Compound, Space group, System, Theory, Remark, Result, expt.
fluorite-type cobalt disilicide, Fm-3m, "ε_biax = +1.6% in the (001) plane, all other strains zero", r²SCAN, -, D(E) averaged from about 0.2 eV below to about 0.2 eV above E_F 0.334 states/eV per atom; mean Fermi velocity ⟨v_F⟩ 7.633 10⁵ m/s; E_strain 8.136 meV atom⁻¹; half-trace of the in-plane stress tensor (compression negative) 6.271 GPa, -
Ag6AsPO8, P23, under an applied pressure of 12 GPa, MACE-MPA-0 (machine-learned potential), -, V/N 13.2 A^3/atom, -
Na2MgC2O6, R-3, -, GGA-PBEsol, -, V/N 10.4 A^3/atom, volume = 10.54 Å³/atom (diffraction)
Sr3TiRuO7, I4mm, (110)-plane biaxial strain: -3%, GGA-PBEsol, -, V/N 12.2 A^3/atom, -
CdZnSc4O8, F-43m, -, GGA-PBEsol, -, static dielectric constant κ 16.7, -
Ba2MnFeO6, P4/mmm, (001)-plane biaxial strain: +2%, GGA-PBEsol, doubtful, E_strain 8.111 meV atom⁻¹, -
ZrS2 (zirconium(IV) sulfide), P-3m1, (0001)-plane biaxial strain: -1.5%, B3LYP, -, theoretical E_g^dir 2.662 eV, -
MgZnSc4Se8, F-43m, (001)-plane biaxial strain: -3%, GGA-PBEsol, -, conduction-band effective mass 0.25 m_0, -
demicheleite-(Cl) (bismuth sulfide chloride), -, under an applied pressure of 6 GPa, PBE+D3, -, V/N 22.8 A^3/atom, BiSCl (Pnma) at ambient pressure: volume = 25.79 Å³/atom (diffraction)
TaVN2, P-6m2, "ε_biax = +2.4% in the (10-10) plane, all other strains zero", GGA-PBEsol, doubtful, D(E) averaged from about 0.2 eV below to about 0.2 eV above E_F 0.084 states/eV per atom, -
zincblende indium(III) arsenide, -, (001)-plane biaxial strain: -1.6%, GGA-PBEsol, -, lowest ω_opt(Γ) (< 0 if imaginary) 219.4 cm-1, -
AgWO3, Pm-3m, -, GGA-PBE, doubtful, D(E) averaged from about 0.2 eV below to about 0.2 eV above E_F 0.229 states/eV per atom, -
4H-germanium, -, (10-10)-plane biaxial strain: +1.5%, MACE-MPA-0 (machine-learned potential), without LO-TO splitting, highest Γ-point phonon frequency 267 cm-1, "unstrained Ge (diamond, Fd-3m): highest zone-centre phonon = 300.7 cm⁻¹ (single crystal, 298 K, Raman scattering)"
In8AsPSb6, Imm2, -0.75% uniaxial strain parallel to [100], LDA, -, theoretical VBM–CBM gap 0.00 eV, -
NbW3S7Se, P3m1, -1% uniaxial strain parallel to [1-100], PBE+D3(BJ), -, D(E) averaged from about 0.4 eV below to about 0.4 eV above E_F 0.191 states/eV per atom; E_strain 1.331 meV atom⁻¹; uniaxial tensile stress (negative in compression) -2.208 GPa, -
AlSb (aluminium antimonide), F-43m, +1.5% uniaxial strain parallel to [001], SevenNet-0 (machine-learned potential), -, E_strain 0.840 meV atom⁻¹; uniaxial tensile stress (negative in compression) 0.603 GPa, -